First-principles data

orthorhombic platinum silicide [No. 62] / vdW-DF-cx / average volume per atom 15.0 Å^3/atom; vs experimental value: volume = 14.79 Å³/atom (diffraction)
tetragonal molybdenum disilicide / BEEF-vdW / average volume per atom 13.5 Å^3/atom; vs experimental value: volume = 13.42 Å³/atom (diffraction)